DFT results

Within mBEEF, ordered Hf$_{0.5}$Zr$_{0.5}$RuN$_{2}$ in P3m1 is found to have a DOS within ~0.2 eV of E$_{F}$ of 0.323 states/eV per atom.
S in P42/mnm (at 4 GPa) was studied in optB88-vdW (remark: doubtful), where its DOS within ~0.2 eV of E$_{F}$ equals 0.587 states/eV per atom and its avg. Fermi velocity v$_{F}$ equals 4.686 10⁵ m/s.
Ti$_{5}$Al in P$\bar{6}$2m was studied in PBEsol, where its DOS within ~0.2 eV of E$_{F}$ equals 0.870 states/eV per atom.
Within LDA, USiS in P4/nmm ((001) in-plane biaxial strain of +2.4%) is found to have a DOS within ~0.2 eV of E$_{F}$ of 1.773 states/eV per atom, a spin polarisation near the Fermi level of 61.41 %, a largest atomic spin magnetic moment of 1.338 μB, a strain-induced change in total energy of 22.00 meV/atom and a mean in-plane stress (negative in compression) of 7.640 GPa.
SrAg$_{2}$Sn$_{2}$ in P4/nmm was studied in HSE06 (remark: doubtful), where its DOS within ~0.2 eV of E$_{F}$ equals 0.455 states/eV per atom.
Ti$_{3}$Pd$_{5}$ in P4/mmm (pressure: 5 GPa) was studied in HSE12s+SOC, where its DOS within ~0.2 eV of E$_{F}$ equals 0.484 states/eV per atom.
1T-NbS2 in P-3m1 (+1% uniaxial strain along [11-20]) was studied in rev-vdW-DF2, where its DOS within ~0.2 eV of E$_{F}$ equals 0.590 states/eV per atom, its avg. Fermi velocity v$_{F}$ equals 4.507 10⁵ m/s, its strain-induced change in total energy equals 0.805 meV/atom and its uniaxial tensile stress (negative in compression) equals 1.437 GPa.
Within rSCAN, Hf2VRu in P4/mmm (on the lattice of Hf2TaRu) is found to have a DOS within ~0.2 eV of E$_{F}$ of 1.187 states/eV per atom and an avg. Fermi velocity v$_{F}$ of 3.312 10⁵ m/s.
Mn3Sn in Pm-3n was studied in PBEsol+SOC (remark: not the ground state), where its DOS within ~0.2 eV of E$_{F}$ equals 0.900 states/eV per atom, its largest atomic spin magnetic moment equals 3.385 μB and its largest absolute orbital contribution to an atom's magnetic moment equals 0.012 μB. Experiment gives Mn3Sn (P63/mmc) an ordered moment of 2.54 μB (single crystal, for Mn, single-crystal neutron diffraction at 300 K).
Hf4AuCu2Ga in R-3m was studied in r2SCAN+SOC, where its DOS within ~0.2 eV of E$_{F}$ equals 0.807 states/eV per atom.
Within r²SCAN, Sc2Ir2Zn in Immm (on the lattice of Sc2Co2Zn) is found to have a DOS within ~0.2 eV of E$_{F}$ of 0.546 states/eV per atom.
TaPd$_{3}$Rh$_{5}$ in Imm2 was studied in HSEsol, where its DOS within ~0.2 eV of E$_{F}$ equals 0.729 states/eV per atom.
Ru$_{2}$Al$_{3}$ in I4/mmm (pressure: 5 GPa) was studied in BEEF-vdW, where its DOS within ~0.2 eV of E$_{F}$ equals 0.254 states/eV per atom.
TiWAs in P$\bar{6}$2m was studied in r²SCAN, where its DOS within ~0.2 eV of E$_{F}$ equals 0.361 states/eV per atom.
TiNb2Si2 in P4/mbm (-1.5% biaxial strain in the (001) plane) was studied in SCAN+rVV10, where its DOS within ~0.2 eV of E$_{F}$ equals 0.259 states/eV per atom.
Within r²SCAN, Ni7Ag in Fm-3m (on the lattice of Cu7Ag) is found to have a DOS within ~0.2 eV of E$_{F}$ of 1.250 states/eV per atom, a spin polarisation near the Fermi level of -79.14 % and a largest atomic spin magnetic moment of 0.853 μB.